At the GGA-PBE level, the In5P3As2(100) surface (space group I-4m2) (8.4 Å film) (remark: doubtful: it includes the strain energy of another functional's geometry) shows a surface energy of 0.5 J/m².
At the PET-OMat-S (machine-learned potential) level, Ti at the Ta position (Ti_{Ta}) in TaNb3CN3 (space group P4mm) (1 in 4) shows a substitution energy of -1.2 eV.
According to PET-OMAD-S (machine-learned potential), HfSnS4 (space group Imma) has a shear modulus (Hill average) of 29.09 GPa, a Young's modulus (Hill average) of 71.35 GPa, a Poisson's ratio (Hill average) of 0.226, a longitudinal speed of sound in a polycrystal of 3.978 km/s, a transverse speed of sound in a polycrystal of 2.366 km/s and an elastic Debye temperature of 275.6 K.
According to PW91, a neutral Sn vacancy (V_{Sn}) (site 2 of 3) in Sn3GeO8 (space group Pmmm) (24-atom cell, from the pure elements) (remark: doubtful: it includes the strain energy of another functional's geometry) has a formation energy of 10.5 eV.
At the WC level, a (001)-oriented surface of karrooite (magnesium dititanate) (10.1 Å film) shows an electron affinity of 4.2 eV.
At the GGA-PBEsol level, Li3LaBi2 (space group P-3m1) shows a lattice constant a of 4.698 Å, a lattice constant c of 7.469 Å, a density of 6.718 g/cm³, a mean distance to the nearest neighbour of 2.915 Å and a shortest distance between two atoms of 2.815 Å. Experiment gives Li3LaBi2 (P-3m1) a = 4.701, c = 7.543 Å (200 K, diffraction).
According to r²SCAN, P at the C position (P_{C}) (site 2 of 6) in SnSi5C6 (space group P3m1) (1 in 24) (remark: doubtful) has a net spin moment of the cell of 0.250 μB and a largest spin moment on one atom of 0.007 μB.
At the PET-OMat-S (machine-learned potential) level, In4AlGaP4As2 (space group C222) shows a bulk modulus of 60 GPa.
According to GGA-PBEsol, the (010) surface of fergusonite LaNbO4 (space group C2/c) (5.7 Å film) has an electron affinity of 2.6 eV.
According to PET-OMAD-S (machine-learned potential), InGa2P3 (space group Cmc21) has a formation energy of -0.3 eV per atom.
At the GGA-PBE level, Sn at the In position (Sn_{In}) in Al3In (space group R-3m) (under -1.5% of biaxial strain in the (111) plane, 11.1% Sn) (remark: doubtful: differences from other cells or methods may come from unequal k-meshes, smearings or other settings) shows a lattice constant c of 7.602 Å, a mean distance from the doped site to its 12 nearest neighbours of 3.022 Å and a change in volume per atom of 1.879 %.
At the optB88-vdW level, W2Mo2Ge3Si5 (space group Pm) shows a density of states within about 0.4 eV of the Fermi level of 0.166 states/eV per atom.